| Formula | Symmetry | Case | Functional | Remark | Result | expt. |
|---|---|---|---|---|---|---|
| trigonal Sn$_{3}$Se$_{2}$Te | P-3m1, No. 164 | - | PET-OMAD-S (machine-learned potential) | without LO-TO splitting | maximum zone-center phonon frequency (no LO-TO splitting) 145 cm⁻¹ | - |
| NaCl-type calcium monoselenide | - | - | DFT (PBEsol) | - | atomic volume 25 Å^3/atom | - |
| fluorite-type platinum dialuminide | - | - | r2SCAN meta-GGA | - | density of electronic states g(E) within roughly 0.2 eV on either side of the Fermi level 0.370 states/eV per atom; mean Fermi velocity ⟨v$_{F}$⟩ 10.49 10⁵ m/s | - |
| layered lithium niobite | - | - | DFT (PBEsol) | - | atomic volume 9 Å^3/atom | volume 9.66 Å³/atom (diffraction) |
| hexagonal CuPt | P-6m2, No. 187 | - | DFT (PBEsol) | - | mass density 15.96 g/cm3; average nearest-neighbor distance 2.652 angstrom; cell parameter a 2.688 angstrom; lattice parameter c 4.300 angstrom; mean distance d$_{avg}$ of the 12 nearest atoms from the Cu site 2.670 angstrom | CuPt (hongshiite, R-3m): density 15.63 g/cm³ |
| trigonal Al$_{6}$P$_{5}$N | P31m, No. 157 | - | DFT (PBEsol) | - | atomic volume 18 Å^3/atom | - |
| rhombohedral KYTe$_{2}$ | R-3m, No. 166 | at the lattice parameters of KLaTe$_{2}$ | DFT (PBEsol) | - | average nearest-neighbor distance 3.253 angstrom; mean distance d$_{avg}$ of the 6 nearest atoms from the Y site 3.137 angstrom | - |
| trigonal WMoB | P3m1, No. 156 | - | r2SCAN meta-GGA | without LO-TO splitting | maximum zone-center phonon frequency (no LO-TO splitting) 692 cm⁻¹ | - |
| RbKTe | F-43m | - | DFT (PBEsol) | - | atomic volume 47 Å^3/atom | - |
| tetragonal TaSi$_{2}$C$_{3}$ | I-4m2, No. 119 | at the lattice parameters of TiSi$_{2}$C$_{3}$ | DFT-LDA | - | density of electronic states g(E) within roughly 0.2 eV on either side of the Fermi level 0.356 states/eV per atom | - |
| L12 PdCu$_{3}$ | Pm-3m, No. 221 | (001) in-plane biaxial strain of +1.6%, no out-of-plane cell relaxation | DFT (PBEsol) | without LO-TO splitting | maximum zone-center phonon frequency (no LO-TO splitting) 234 cm⁻¹ | - |
| tetragonal SnZrSe$_{4}$ | I-4, No. 82 | - | DFT (PBEsol) | - | electron band mass 0.68 m_e | - |
| hcp magnesium metal | - | - | AM05 | - | density of electronic states g(E) within roughly 0.2 eV on either side of the Fermi level 0.411 states/eV per atom; mean Fermi velocity ⟨v$_{F}$⟩ 9.813 10⁵ m/s | - |
| CsAu | Pm-3m | -3.6% uniaxial strain along [001] | HSE06@PBE | - | calculated E$_{gap}$ 0.9 eV | unstrained CsAu (Pm-3m): optical gap 2.6 eV (optical absorption) |
| trigonal HfSiC$_{2}$ | P3m1, No. 156 | - | DFT (PBE) | - | electron band mass 0.35 m_e | - |
| trigonal IrRhAl$_{2}$ | P3m1, No. 156 | - | DFT (PBEsol) | - | second-order elastic constant C$_{13}$ 92.97 GPa; second-order elastic constant C$_{33}$ 392.2 GPa; second-order elastic constant C$_{44}$ 29.39 GPa; Drude plasma energy ħω_p averaged over directions 5.861 eV; ħω_p,ab 6.720 eV; free-carrier plasma energy in the c direction 3.569 eV | - |